Calculations on hexagonal europium ruthenium silicide Eu$_{2}$RuSi$_{3}$ (P6/mmm, hexagonal) with PBE+U yield a lattice constant a of 8.288 Å and a lattice constant c of 4.479 Å.
With SevenNet-l3i5 (machine-learned potential), we obtain for monoclinic scandium aluminum gallium nitride Sc$_{4}$AlGaN$_{6}$ (C2/m, monoclinic) a lowest optical phonon at the zone centre (negative if imaginary) of 92.19 cm⁻¹.
Calculations on orthorhombic Sn$_{3}$Si$_{3}$C$_{2}$Ge$_{4}$ (Pmm2, orthorhombic) (under biaxial strain of -2% in the (100) plane) with DFT-PBEsol yield a density of states within about 0.4 eV of the Fermi level of 0.133 states/eV per atom, an energy relative to the unstrained cell of 5.130 meV/atom and a mean in-plane stress, positive in tension of -2.333 GPa.
Calculations on hexagonal FeB$_{3}$N$_{4}$ (P$\bar{6}$m2, hexagonal) with vdW-DF-cx yield a density of states within about 0.2 eV of the Fermi level of 0.165 states/eV per atom.
Calculations on Pt2Sn (P63/mmc) (at 10 GPa) with SCAN yield a density of states within about 0.2 eV of the Fermi level of 0.375 states/eV per atom.
Calculations on hexagonal bismuth monotelluride (P6$_{3}$/mmc, hexagonal) with PET-MAD-S 1.6 (machine-learned potential) (remark: doubtful: it includes the strain energy of another functional's geometry) yield a formation energy of 0.1 eV/atom. Experiment gives BiTe (P-3m1) a formation enthalpy of -34 kJ/mol (298 K, EMF of concentration cells).
Calculations on CuTaS3 (Pnma) (+1.2% biaxial strain in the (001) plane) with PET-OMat-S+D3(BJ) (machine-learned potential) yield an energy relative to the unstrained cell of 1.951 meV/atom and a mean in-plane stress, positive in tension of 1.360 GPa.
Calculations on tetragonal Ru$_{2}$Cu intermetallic (I4/mcm, tetragonal) (keeping the Co$_{2}$Cu lattice) with DFT-PBE yield a density of states within about 0.2 eV of the Fermi level of 1.075 states/eV per atom.
With DFT-PBEsol, we obtain for BaHg2Si2Se7 (Pc) (+3% biaxial strain in the (001) plane) a mean electron effective mass of 0.33 m_e.
Calculations on WRu3O8 (P2/m) (+3% biaxial strain in the (001) plane) with DFT-PBEsol yield an energy relative to the unstrained cell of 14.18 meV/atom and a mean in-plane stress, positive in tension of 7.479 GPa.
With DFT-PBEsol, we obtain for tetragonal lanthanum copper oxyselenide (P4/nmm, tetragonal) (under biaxial strain of +3% in the (001) plane) a lowest optical phonon at the zone centre (negative if imaginary) of 17.38 cm⁻¹, a mean electronic relative permittivity of 8.472 and a long-wavelength refractive index (mean over directions) of 2.911.
With DFT-PBE, we obtain for orthorhombic Ta$_{10}$Ge$_{3}$Si$_{3}$ (Fmm2, orthorhombic) a density of states within about 0.4 eV of the Fermi level of 0.373 states/eV per atom.